ScGeTe, (100) film, about 10 Å thick (on the ordered crystal's own axes), with Se for the outermost Te by BLYP (remark: doubtful) => density of states within about 0.2 eV of the Fermi level 0.371 states/eV per atom
Ga3In2PAs4 (Cm), neutral missing In atom (VIn), 30-atom cell, from the pure elements by r2SCAN+D3(BJ)-ATM => formation energy 3.84 eV
Hf-Cd-Ga compound HfCdGa2 (C2/m) by MACE-MPA-0 (machine-learned potential) => volume 18.3 Å³ per atom
hafnium telluride (HfTe), (11-20) film, about 7 Å thick, with Se for the outermost Te by rev-vdW-DF2 (remark: doubtful: the gap is so narrow that the bands may be crossed or inverted) => calculated smallest direct gap 0.269 eV
NbAlCo2 (I-4m2) by RPA@PBEsol (remark: doubtful: it includes the strain energy of another functional's geometry) => energy of mixing from NbAl3 and NbCo3 in the I4/mmm structure 21.44 meV/atom
LiHAlPO5 (P-1), neutral Li on the Al site (LiAl) (site 1 of 2), 36-atom cell by r2SCAN meta-GGA => calculated widest gap near the Fermi level 6.584 eV, calculated gap between filled and empty levels 0.000 eV
bismuth copper oxide (Bi2CuO4) (I4/mmm), (100) surface plane, 5.9 Å film by r2SCAN+SOC => work function 4.73 eV [experiment: Bi2CuO4 (P4/ncc): work function 5.79 eV (film, UPS secondary-electron cutoff)]
RaLi2GeSe4 (I-42m) by DFT (PBEsol) => calculated band gap 1.31 eV
hafnium zirconium nickel germanide (HfZrNi2Ge4) (P4mm) by DFT-LDA => density of states within about 0.4 eV of the Fermi level 0.628 states/eV per atom
Mg-Pt-Ag compound Mg4Pt2Ag (R-3m), Ag-site Cd (CdAg), 1 in 4 by DFT-LDA (remark: doubtful: it includes the strain energy of another functional's geometry) => substitution energy 0.09 eV
calcium ruthenium hydride (Ca2RuH6) (Fm-3m), (111) surface plane, 16.4 Å film by r2SCAN meta-GGA => ionization potential 4.07 eV
Sr-Au-Sn compound SrAu3Sn2 (C2/m), (100) surface plane, 8.3 Å film by r2SCAN meta-GGA => work function 3.95 eV
Mg-La-Nd-Ag compound Mg4La2NdAg4 (Immm) by DFT (PBEsol) => net magnetic moment 0.35 μB per atom
Sn3Ge8Si (P3m1), Si-site Ga (GaSi), 1 in 4 by DFT-LDA (remark: doubtful) => substitution energy -0.23 eV
bismuth oxide (BiO2) (C2/c) by PBEsol+D3(BJ) => calculated band gap 1.30 eV [experiment: band gap 2.0 eV (powder)]
Sc3BiTe2 (Immm) by optB86b-vdW (remark: doubtful: it includes the strain energy of another functional's geometry) => formation energy -1.02 eV per atom
Np-Ni compound NpNi2 (C2/m), Np-site La (LaNp), 1 in 12 by r2SCAN meta-GGA => density of states within about 0.4 eV of the Fermi level 0.866 states/eV per atom, spin polarisation near the Fermi level 1.62 %, net spin moment of the cell 3.61 μB, largest spin moment on one atom 3.613 μB
strontium copper platinum germanide (SrCuPtGe2) (I-4m2), (100) surface plane, 8.6 Å film by PET-OMAD-S (machine-learned potential) => surface energy 0.89 J/m²
CaCoF4 (I41/a), (101) surface, 9.4 Å film by r2SCAN meta-GGA => surface energy 0.69 J/m²
AuIn4Sb (R-3m) by r2SCAN+SOC => calculated band gap 0.00 eV
barium lanthanum oxide (Ba3LaO4) (C2/m), (010) surface plane, 3.8 Å film by r2SCAN meta-GGA => work function 2.24 eV
Pt2Ag3 (R-3m) by HSE06 hybrid DFT => calculated band gap 0.00 eV
RuPS (P21/c) by HSE06 hybrid DFT => calculated band gap 1.31 eV
Ca3Zn2Ga9 (C2/m), Ta substituting for Ca (12-fold site), 1 in 6 by SG4 => density of states within about 0.4 eV of the Fermi level 0.328 states/eV per atom